PBE+D3(BJ) predicts that Cu4 O1 S1 [P4̄3m] (-2% uniaxial strain along [111]) has a volume of 16.1 Å³/atom.

Measurements on Mg2SiO4 (Pnma) at ambient pressure find a volume of 10.37 Å³/atom (298 K, diffraction). r2SCAN gives olivine Mg₂SiO₄ (at 5 GPa) a volume of 9.9 Å³/atom.

r2SCAN gives BeS [P63/mmc] a volume of 12.4 Å³/atom.

PBE+D3(BJ) gives Cl2 Mo1 P2 Ta1 [P6̄m2] (at 2 GPa) a volume of 16.8 Å³/atom.

r2SCAN predicts that Al1 Mo1 [P3m1] has a volume of 15.6 Å³/atom.

r2SCAN predicts that Pb2Ge2C [Cm] has a volume of 24.4 Å³/atom.

rigid-ion Morse (force field) gives O4 Si1 Ti1 [P2] a volume of 15.5 Å³/atom.

PBEsol predicts that ordered In₀.₇₅Ga₀.₂₅Te [I422] has a volume of 29.4 Å³/atom.